DFT results

rVV10 run on Sb2Se2S in R-3m finished: volume = 27.2 Å³/atom
r²SCAN+rVV10 run on ScF3 in Pm-3m finished: volume = 16.3 Å³/atom; vs experiment: volume 16.15 Å³/atom (300 K, diffraction)